YB6 (Pm-3m): theory against experiment

Bulk modulus. Calculations give 182 GPa with PBE0, 182 GPa with r²SCAN+D4, 181 GPa with MS2, 182 GPa with SCAN, 186 GPa with DFT-LDA, 163.7 GPa with PET-MAD-S 1.6 (machine-learned potential), 174 GPa with vdW-DF-cx, 177.6 GPa with GGA-PBEsol, 172.9 GPa with GGA-PBE, 180.8 GPa with HSE, 157 GPa with PET-OMat, Reuss's bound at 300 K, on a structure that the potential relaxed and DFT didn't, 181 GPa with r²SCAN+rVV10, 180 GPa with r²SCAN and 177 GPa with revTPSS. In the lab it is 165.9 GPa (cubic CaB6-type, 300 K, synchrotron X-ray diffraction in diamond anvil cell).

Debye temperature. Calculations give 731 K with HSE, 714.7 K with GGA-PBE, 729 K with r²SCAN0, 712 K with B3LYP, 626 K with BEEF-vdW, 659 K with revTPSS, 678 K with SCAN, 635 K with rev-vdW-DF2, 704 K with PBE0, 719.5 K with GGA-PBEsol, 747 K with r²SCAN, 685 K with r²SCAN+D4, 656 K with DFT-LDA and 639 K with vdW-DF3-opt2. Experiment gives 706 K (CaB6-type cubic, single crystal, calorimetric, low-temperature specific heat), 922 K and 570 K (diffraction, x-ray).

Plasma energy. Calculations give 5.88 eV with r²SCAN, 5.87 eV with r²SCAN, from the optical spectrum and 5.9 eV with r²SCAN, from the Fermi surface. In the lab it is 5.2 eV (by optical spectroscopy, on a single crystal).